First-principles data

* RbTiO(PO4) (space group Pna21): RPBE isotropic shear modulus 39.9 GPa, isotropic Young's modulus 99.9 GPa, isotropic Poisson's ratio 0.252, elastic constant C11 114 GPa, elastic constant C12 37.8 GPa, elastic constant C13 40.9 GPa
* 1T-GeI2: r²SCAN, corrected for spin-orbit coupling formation energy -0.30 eV/atom; vs measured: formation enthalpy = -0.2689 eV/atom (powder, 298 K, solution calorimetry)
* orthorhombic YFeO3 (space group Pnma): r²SCAN+rVV10 (remark: without LO-TO splitting) highest zone-center phonon frequency 633 cm-1
* CsAg5Te3 (space group P42/mnm), on the r2SCAN+rVV10 structure: HSE06 hybrid DFT computed band gap 0.52 eV
* CoTiO3 (space group R-3): r²SCANh (remark: without LO-TO splitting) highest zone-center phonon frequency 707 cm-1; vs measured: highest zone-centre phonon = 693 cm⁻¹ (ilmenite, single crystal, 300 K, polarized Raman scattering)
* Ruddlesden–Popper Ti2Sr3O7 (space group I4/mmm): r2SCAN meta-GGA formation energy -3.41 eV/atom
* bromellite (BeO): RPBE elastic constant C33 439 GPa, elastic constant C44 134 GPa, elastic constant C66 151 GPa; vs measured: C33 = 494 GPa (bromellite), C44 = 147.7 GPa (wurtzite, single crystal, 298 K, adiabatic), C66 = 167 GPa (hexagonal)
* Nb2CAs MAX phase: r2SCAN meta-GGA (remark: the same as without the splitting, since it is a metal in r²SCAN) highest phonon at Γ with LO-TO splitting 597 cm⁻¹
* rhombohedral ScCl3 (scandium chloride) (space group R-3): LAK volume 26.2 Å³/atom; vs measured: volume = 26.11 Å³/atom (293 K, diffraction)
* tetragonal ZrO2 (zirconium oxide) (space group P4_2/nmc): PBE0 electronic permittivity 4.71; vs measured: electronic permittivity = 4.9 (tetragonal, average over directions)
* A15 V3Ga (space group Pm-3n): BEEF-vdW formation energy -0.16 eV/atom
* hexagonal ThSi2 (thorium silicide) (space group P6/mmm): B3LYP formation energy -0.42 eV/atom; vs measured: formation enthalpy = -174.1 kJ/mol (hexagonal, 298 K)
* orthorhombic BaZnF4 (barium zinc fluoride) (space group Cmc2_1): revTPSS volume 15.2 Å³/atom; vs measured: volume = 14.79 Å³/atom (10 K, diffraction)
* cubic spinel Ga2ZnO4: B3LYP static dielectric constant 11.1; vs measured: static permittivity = 11.3 (single crystal, capacitance)
* hexagonal Lu5Si3 (lutetium silicide) (space group P6_3/mcm): vdW-DF3-opt2 formation energy -0.71 eV/atom
* monoclinic WO2 (space group P21/c): PET-OMATPES (a learned potential that was trained on r²SCAN), at its own relaxed structure and not DFT's volume 11.2 Å³/atom; vs measured: volume = 11.09 Å³/atom (diffraction)